Computed values

GW (G0W0@PBE) predicts that rock salt MgO (uniaxial strain ε = -3% along [111]) has a calculated bandgap energy of 6.9 eV. Experiment gives unstrained MgO (Fm-3m) a band gap of 7.7 eV (approximate). MS2 predicts that tetragonal CsMnP [P4/nmm, no. 129] (FM) has a calculated bandgap energy of 0.0 eV. PBE gives a sheet of HfTaS2Te2 a calculated bandgap energy of 0.0 eV. PBEsol predicts that ScSnSe2I [I-4m2] has a calculated bandgap energy of 0.7 eV. HSE06@PBE gives monoclinic GaInP2 [Cm, no. 8] (external pressure of 0.5 GPa) a calculated bandgap energy of 1.9 eV. In experiments on Ga0.5In0.5P (alloy, F-43m) at ambient pressure, the band gap is 1.85 eV (direct). HSE06@PBE predicts that orthorhombic O13P2Pb4Sn2 [Imm2, no. 44] has a calculated bandgap energy of 2.0 eV. r²SCAN predicts that hexagonal NbS2Se2W [P-6m2, no. 187] (external pressure of 2 GPa) has a calculated bandgap energy of 0.0 eV. RPBE predicts that tetragonal In6LaLi [P4/mmm, no. 123] (uniaxial strain ε = +2% along [110]) has a calculated bandgap energy of 0.0 eV. r2SCAN+rVV10 gives orthorhombic CoCuNi2 [Cmmm, no. 65] a calculated bandgap energy of 0.0 eV. HSE03 predicts that monoclinic HfO7TiY2 [Cm, no. 8] (-1% biaxial strain parallel to (010)) has a calculated bandgap energy of 5.6 eV. rVV10 predicts that monoclinic SeTeW [Cm, no. 8] (-0.8% biaxial strain parallel to (001)) has a calculated bandgap energy of 0.7 eV. PBEsol gives tetragonal CGe3 [P-4m2, no. 115] a calculated bandgap energy of 0.0 eV. GLLB-SC gives alpha-Si3N4 [P31c] (-1.5% uniaxial strain along [11-20]) a calculated bandgap energy of 7.6 eV. Experiment gives unstrained Si3N4 (P31c) an optical gap of 5.6 eV (powder, diffuse reflectance edge). LDA predicts that stannite-type Cu2S4SnZn (uniaxial strain ε = -0.8% along [001]) (remark: doubtful: the gap is so narrow that the bands may be crossed or inverted) has a calculated bandgap energy of 0.1 eV. PBEsol+SOC predicts that a 2D form of SSeW (biaxially strained in plane by +1.6%) has a calculated bandgap energy of 1.3 eV. GW (G0W0@PBE) gives orthorhombic HfO6Pb2Ti [Amm2, no. 38] a calculated bandgap energy of 2.7 eV. PBE predicts that α-NbPd3 (same cell size and shape as NbAl3) has a calculated bandgap energy of 0.0 eV. HSE06@PBE predicts that rhombohedral Al6AsN5 [R32, no. 155] (external pressure of 4.5 GPa) has a calculated bandgap energy of 1.5 eV. PBEsol predicts that cubic O3PbZr [Pm-3m, no. 221] (external pressure of 8 GPa) has a calculated bandgap energy of 2.3 eV. HSE06@PBE gives rhombohedral LiO6RbTa2 [R3, no. 146] (same cell size and shape as KLiTa2O6) a calculated bandgap energy of 4.4 eV. r²SCAN predicts that rhombohedral In2S3 [R-3c, no. 167] (+1.6% biaxial strain parallel to (0001)) has a calculated bandgap energy of 0.6 eV. When unstrained In2S3 (I41/amd) is measured, the band gap is 2.1 eV. PBE predicts that tetragonal O4SnW [P4/mmm, no. 123] (+2.4% biaxial strain parallel to (110)) has a calculated bandgap energy of 0.0 eV. Measurements on unstrained O4SnW (β, P213) find a band gap of 2.7 eV (approximate). GFN1-xTB (tight binding) predicts that tetragonal Ge8Si7Sn [P-4m2, no. 115] has a calculated bandgap energy of 0.3 eV. PBE0@PBE gives trigonal BaF6GaLi [P312, no. 149] a calculated bandgap energy of 9.1 eV. r²SCAN gives monoclinic TaTe2 [C2/m, no. 12] (uniaxial strain ε = +2% along [100]) a calculated bandgap energy of 0.0 eV. Experimentally, unstrained TaTe2 (C2/m) has a band gap of 0 eV (metallic, no gap). revPBE+U+D4 predicts that cubic Mg3O4Zn [Pm-3m, no. 221] (sheared by +1.5% between the [001] and [110] axes) has a calculated bandgap energy of 2.8 eV. HSE06@PBE gives monoclinic Al2Mg3N4 [C2/c, no. 15] (-0.75% biaxial strain parallel to (010)) a calculated bandgap energy of 4.1 eV. PBEsol gives monoclinic Ge3MoSi7W4 [Cm, no. 8] a calculated bandgap energy of 0.0 eV. LDA predicts that trigonal Ge2SbScTe5 [P3m1, no. 156] has a calculated bandgap energy of 0.2 eV. GW (G0W0@PBEsol) gives trigonal S [P3121, no. 152] a calculated bandgap energy of 3.0 eV. Experimentally, S (native sulfur, Fddd) has a band gap of 2.6 eV (approximate). r²SCAN predicts that a 2D form of Cl2P2TiZr (biaxially strained in plane by +1%) has a calculated bandgap energy of 0.1 eV. WC predicts that a 2D form of GeO2Ta2 has a calculated bandgap energy of 0.0 eV.